DFT results

Compound  Symmetry  System  Theory  Volume [Å³ per atom]  measured
BiBr₆Cs₂Tl  I4/mmm  -  PBE+D3(BJ)  42.8  -
SnSi5C6  C2  at 5 GPa  PET-OMat-S (machine-learned potential)  11.0  -
BaHg2P2  P-3m1  -  DFT-PBEsol  24.9  -
IrCu3  Cmmm  at 8 GPa  DFT-PBEsol  12.0  -
B₂Co₃Sc  P6/mmm  -  PET-MAD-S 1.6 (machine-learned potential)  10.0  volume = 10.27 Å³/atom (diffraction)
BInP₂  R3m  -  DFT-r2SCAN  18.3  -
PtRu  P4/mmm  -  WC  14.3  -
ordered Sc₀.₅Ga₀.₅N  Pna2₁  -  DFT-PBE  13.1  -
monoclinic GaInO₃  C2/m  -1.5% [010] uniaxial strain  PBE+D4  12.6  unstrained GaInO3 (P63/mmc): volume = 11.42 Å³/atom (diffraction)
AlKO₄Si  P31c  ε_biax = -1% in the (0001) plane  DFT-PBEsol  14.2  unstrained AlKO4Si (P31c): volume = 14.32 Å³/atom (diffraction)
NbRu  P4/mmm  +1.2% [110] uniaxial strain  PET-OMat-S (machine-learned potential)  16.1  unstrained NbRu (P4/mmm): volume = 15.88 Å³/atom (diffraction)
Al₃As₂P  Imm2  +2% [010] uniaxial strain  DFT-r2SCAN  22.3  -